Computed values

## Mg$_{3}$Cd$_{3}$Se$_{2}$Te$_{4}$ (P3m1, #156)
MACE-MPA-0 (machine-learned potential) results
Hill shear modulus: 12.26 GPa
polycrystalline Young's modulus (Hill): 33.00 GPa
elastic constant C$_{11}$: 53.62 GPa
elastic constant C$_{12}$: 29.70 GPa
elastic constant C$_{13}$: 23.89 GPa
elastic constant C$_{33}$: 57.80 GPa

## Ta3In2Se6 (R32)
PET-MAD-S 1.6 (machine-learned potential) results
Hill shear modulus: 23.66 GPa
polycrystalline Young's modulus (Hill): 59.38 GPa
elastic constant C$_{11}$: 112.5 GPa
elastic constant C$_{12}$: 25.44 GPa
elastic constant C$_{13}$: 16.34 GPa
elastic constant C$_{33}$: 50.89 GPa

## LaAu$_{2}$ZnGe (P4/nmm, #129)
MACE-MPA-0 (machine-learned potential) results
Hill shear modulus: 21.76 GPa
polycrystalline Young's modulus (Hill): 60.17 GPa
elastic constant C$_{11}$: 120.7 GPa
elastic constant C$_{12}$: 53.56 GPa
elastic constant C$_{13}$: 78.58 GPa
elastic constant C$_{33}$: 108.0 GPa

## CrMnAl$_{2}$ (P4/mmm, #123)
HSE06 results
remark: doubtful
Hill shear modulus: 64.05 GPa
polycrystalline Young's modulus (Hill): 125.1 GPa
elastic constant C$_{11}$: 153.3 GPa
elastic constant C$_{12}$: -16.53 GPa
elastic constant C$_{13}$: 15.31 GPa
elastic constant C$_{33}$: 51.21 GPa

## MgZrS$_{2}$ (P6$_{3}$/mmc, #194)
SOGGA11 results
Hill shear modulus: 62.92 GPa
polycrystalline Young's modulus (Hill): 156.5 GPa
elastic constant C$_{11}$: 173.0 GPa
elastic constant C$_{12}$: 54.88 GPa
elastic constant C$_{13}$: 66.72 GPa

## KTaF$_{6}$ (potassium hexafluorotantalate) (P4$_{2}$/mcm, #132)
r2SCAN results
Hill shear modulus: 3.92 GPa
polycrystalline Young's modulus (Hill): 11.11 GPa
elastic constant C$_{11}$: 31.69 GPa
elastic constant C$_{12}$: 21.62 GPa
elastic constant C$_{13}$: 16.35 GPa

## Sr2RuCoO6 (C2/m)
SevenNet-0 (machine-learned potential) results
Hill shear modulus: 25.87 GPa
polycrystalline Young's modulus (Hill): 71.94 GPa
Poisson's ratio from the Hill-averaged bulk and shear moduli: 0.390
speed of sound (longitudinal, polycrystalline): 5.002 km/s
transverse sound velocity v$_{t}$ of the polycrystalline aggregate: 2.123 km/s
elastic-constant Debye temperature T$_{D}$: 308.1 K

## CuRuFeAl (F$\bar{4}$3m, #216)
MACE-MPA-0 (machine-learned potential) results
Hill shear modulus: 41.83 GPa
polycrystalline Young's modulus (Hill): 115.9 GPa
elastic constant C$_{11}$: 174.0 GPa
elastic constant C$_{12}$: 164.8 GPa
elastic constant C$_{44}$: 118.2 GPa
Poisson's ratio from the Hill-averaged bulk and shear moduli: 0.385

## HfVIr6 (Fm-3m)
SevenNet-0 (machine-learned potential) results
Hill shear modulus: 73.97 GPa
polycrystalline Young's modulus (Hill): 204.7 GPa
elastic constant C$_{11}$: 363.0 GPa
elastic constant C$_{12}$: 258.1 GPa
elastic constant C$_{44}$: 93.09 GPa
Poisson's ratio from the Hill-averaged bulk and shear moduli: 0.384

## GaAl$_{6}$N$_{4}$As$_{3}$ (R3m, #160)
PET-MAD-S 1.6 (machine-learned potential) results
Hill shear modulus: 57.13 GPa
polycrystalline Young's modulus (Hill): 147.0 GPa
elastic constant C$_{11}$: 181.5 GPa
elastic constant C$_{12}$: 58.81 GPa
elastic constant C$_{13}$: 76.22 GPa
elastic constant C$_{33}$: 271.1 GPa

## CdHg$_{3}$Zn$_{4}$Se$_{8}$ (P3m1, #156)
SevenNet-0 (machine-learned potential) results
Hill shear modulus: 14.15 GPa
polycrystalline Young's modulus (Hill): 38.65 GPa
elastic constant C$_{11}$: 66.23 GPa
elastic constant C$_{12}$: 39.69 GPa
elastic constant C$_{13}$: 33.93 GPa
elastic constant C$_{33}$: 83.09 GPa

## Mg$_{2}$Cd$_{2}$ZnS$_{5}$ (R3m, #160)
MACE-MPA-0 (machine-learned potential) results
Hill shear modulus: 25.17 GPa
polycrystalline Young's modulus (Hill): 67.61 GPa
elastic constant C$_{11}$: 105.6 GPa
elastic constant C$_{12}$: 63.10 GPa
elastic constant C$_{13}$: 46.41 GPa
elastic constant C$_{33}$: 123.7 GPa

## PtFe (R$\bar{3}$m, #166)
SevenNet-l3i5 (machine-learned potential) results
Hill shear modulus: 45.77 GPa
polycrystalline Young's modulus (Hill): 127.6 GPa
elastic constant C$_{11}$: 260.2 GPa
elastic constant C$_{12}$: 149.6 GPa
elastic constant C$_{13}$: 176.3 GPa
elastic constant C$_{33}$: 293.9 GPa
expt.: PtFe (P4/mmm): shear modulus 90.5 GPa (293 K, electromagnetic acoustic resonance), Young's modulus 237.2 GPa (293 K, electromagnetic acoustic resonance)

## Sr$_{2}$FeZnO$_{6}$ (Fm$\bar{3}$m, #225)
CHGNet 0.3.0 (machine-learned potential) results
Hill shear modulus: 41.44 GPa
polycrystalline Young's modulus (Hill): 111.0 GPa
Poisson's ratio from the Hill-averaged bulk and shear moduli: 0.340
speed of sound (longitudinal, polycrystalline): 5.645 km/s
transverse sound velocity v$_{t}$ of the polycrystalline aggregate: 2.782 km/s
elastic-constant Debye temperature T$_{D}$: 404.3 K

## Na3InCl6 (R-3)
PBEsol results
Hill shear modulus: 9.83 GPa
polycrystalline Young's modulus (Hill): 25.85 GPa
elastic constant C$_{11}$: 33.95 GPa
elastic constant C$_{12}$: 16.41 GPa
elastic constant C$_{13}$: 17.94 GPa

## LuGeSi (Cmcm, #63), on the lattice of YGeSi
MACE-MPA-0 (machine-learned potential) results
Hill shear modulus: 45.36 GPa
polycrystalline Young's modulus (Hill): 108.4 GPa
Poisson's ratio from the Hill-averaged bulk and shear moduli: 0.195
speed of sound (longitudinal, polycrystalline): 4.043 km/s
transverse sound velocity v$_{t}$ of the polycrystalline aggregate: 2.490 km/s
elastic-constant Debye temperature T$_{D}$: 297.1 K

## TiCo4Pt (F-43m)
EAM (force field) results
Hill shear modulus: 74.65 GPa
polycrystalline Young's modulus (Hill): 199.7 GPa
elastic constant C$_{11}$: 282.5 GPa
elastic constant C$_{12}$: 166.4 GPa
elastic constant C$_{44}$: 88.36 GPa
Poisson's ratio from the Hill-averaged bulk and shear moduli: 0.338

## MgTlO$_{6}$Br (P312, #149), on the lattice of MgTlO6I
SevenNet-0 (machine-learned potential) results
Hill shear modulus: 22.41 GPa
polycrystalline Young's modulus (Hill): 62.26 GPa
elastic constant C$_{11}$: 163.0 GPa
elastic constant C$_{12}$: 87.68 GPa
elastic constant C$_{13}$: 57.45 GPa
elastic constant C$_{33}$: 125.1 GPa

## MgCd$_{2}$Te$_{3}$ (Cm, #8), on the lattice of MgZn2Te3
PET-MAD-S 1.6 (machine-learned potential) results
Hill shear modulus: 9.10 GPa
polycrystalline Young's modulus (Hill): 26.14 GPa
Poisson's ratio from the Hill-averaged bulk and shear moduli: 0.436
speed of sound (longitudinal, polycrystalline): 3.732 km/s
transverse sound velocity v$_{t}$ of the polycrystalline aggregate: 1.252 km/s
elastic-constant Debye temperature T$_{D}$: 136.3 K

## Ag2ZnSiS2Te2 (C2)
PET-MAD-S 1.6 (machine-learned potential) results
Hill shear modulus: 18.17 GPa
polycrystalline Young's modulus (Hill): 48.67 GPa
Poisson's ratio from the Hill-averaged bulk and shear moduli: 0.340
speed of sound (longitudinal, polycrystalline): 3.768 km/s
transverse sound velocity v$_{t}$ of the polycrystalline aggregate: 1.857 km/s
elastic-constant Debye temperature T$_{D}$: 213.0 K

## CsCrTe$_{2}$ (R3m, #160)
MACE-MPA-0 (machine-learned potential) results
Hill shear modulus: 19.29 GPa
polycrystalline Young's modulus (Hill): 47.97 GPa
elastic constant C$_{11}$: 55.28 GPa
elastic constant C$_{12}$: 18.27 GPa
elastic constant C$_{13}$: 16.74 GPa
elastic constant C$_{33}$: 66.98 GPa

## wurtzite InSb (P63mc)
r2SCAN results
Hill shear modulus: 21.96 GPa
polycrystalline Young's modulus (Hill): 56.31 GPa
elastic constant C$_{11}$: 75.40 GPa
elastic constant C$_{12}$: 31.20 GPa
elastic constant C$_{13}$: 21.54 GPa
elastic constant C$_{33}$: 88.00 GPa
expt.: InSb (F-43m): shear modulus 23 GPa (isotropic average); InSb (zincblende, F-43m): Young's modulus 61.9 GPa (isotropic polycrystal average)

## AuNiS$_{2}$ (P6$_{3}$/mmc, #194)
PET-OMat-S (machine-learned potential) results
Hill shear modulus: 26.60 GPa
polycrystalline Young's modulus (Hill): 72.37 GPa
energy difference ΔE with respect to the C2/c phase: -28.73 meV atom⁻¹
Poisson's ratio from the Hill-averaged bulk and shear moduli: 0.360
speed of sound (longitudinal, polycrystalline): 4.038 km/s
transverse sound velocity v$_{t}$ of the polycrystalline aggregate: 1.886 km/s

## Ag$_{7}$Pt (C2/m, #12)
EAM (force field) results
Hill shear modulus: 35.26 GPa
polycrystalline Young's modulus (Hill): 95.71 GPa
Poisson's ratio from the Hill-averaged bulk and shear moduli: 0.357
speed of sound (longitudinal, polycrystalline): 3.643 km/s
transverse sound velocity v$_{t}$ of the polycrystalline aggregate: 1.718 km/s
elastic-constant Debye temperature T$_{D}$: 226.1 K

## MoPt$_{4}$Ni$_{3}$ (I4/mmm, #139)
EAM (force field) results
Hill shear modulus: 52.22 GPa
polycrystalline Young's modulus (Hill): 144.5 GPa
elastic constant C$_{11}$: 253.3 GPa
elastic constant C$_{12}$: 184.5 GPa
elastic constant C$_{13}$: 193.5 GPa
elastic constant C$_{33}$: 223.9 GPa

## La$_{2}$W$_{2}$C$_{3}$ (C2/m, #12)
SevenNet-l3i5 (machine-learned potential) results
Hill shear modulus: 39.03 GPa
polycrystalline Young's modulus (Hill): 105.8 GPa
Poisson's ratio from the Hill-averaged bulk and shear moduli: 0.355
speed of sound (longitudinal, polycrystalline): 4.309 km/s
transverse sound velocity v$_{t}$ of the polycrystalline aggregate: 2.043 km/s
elastic-constant Debye temperature T$_{D}$: 264.7 K

## MgGeTeO6 (P312)
r2SCAN results
Hill shear modulus: 80.99 GPa
polycrystalline Young's modulus (Hill): 203.8 GPa
elastic constant C$_{11}$: 336.8 GPa
elastic constant C$_{12}$: 134.9 GPa
elastic constant C$_{13}$: 60.51 GPa

## Cu$_{2}$TeSe$_{6}$ (P$\bar{3}$1m, #162)
HSE06 results
Hill shear modulus: 17.28 GPa
polycrystalline Young's modulus (Hill): 48.20 GPa
elastic constant C$_{11}$: 96.11 GPa
elastic constant C$_{12}$: 61.60 GPa
elastic constant C$_{13}$: 66.20 GPa
elastic constant C$_{33}$: 111.1 GPa

## PbSn2HgS4 (Cmmm)
PET-MAD-S 1.6 (machine-learned potential) results
Hill shear modulus: 19.88 GPa
polycrystalline Young's modulus (Hill): 53.65 GPa
Poisson's ratio from the Hill-averaged bulk and shear moduli: 0.350
speed of sound (longitudinal, polycrystalline): 3.601 km/s
transverse sound velocity v$_{t}$ of the polycrystalline aggregate: 1.732 km/s
elastic-constant Debye temperature T$_{D}$: 200.3 K

## Zn5S2Se2Te (P-1)
PET-OMAD-S (machine-learned potential) results
Hill shear modulus: 24.24 GPa
polycrystalline Young's modulus (Hill): 63.97 GPa
Poisson's ratio from the Hill-averaged bulk and shear moduli: 0.319
speed of sound (longitudinal, polycrystalline): 3.877 km/s
transverse sound velocity v$_{t}$ of the polycrystalline aggregate: 1.998 km/s
elastic-constant Debye temperature T$_{D}$: 251.8 K

## MnFe$_{6}$Ga$_{6}$ (Immm, #71)
PET-OMat-S (machine-learned potential) results
Hill shear modulus: 66.43 GPa
polycrystalline Young's modulus (Hill): 167.9 GPa
Poisson's ratio from the Hill-averaged bulk and shear moduli: 0.264
speed of sound (longitudinal, polycrystalline): 5.262 km/s
transverse sound velocity v$_{t}$ of the polycrystalline aggregate: 2.979 km/s
elastic-constant Debye temperature T$_{D}$: 411.2 K

## ZrSe$_{2}$ (zirconium diselenide) (R$\bar{3}$m, #166)
LDA results
Hill shear modulus: 14.65 GPa
polycrystalline Young's modulus (Hill): 38.72 GPa
elastic constant C$_{11}$: 114.3 GPa
elastic constant C$_{12}$: 24.47 GPa
elastic constant C$_{13}$: 12.99 GPa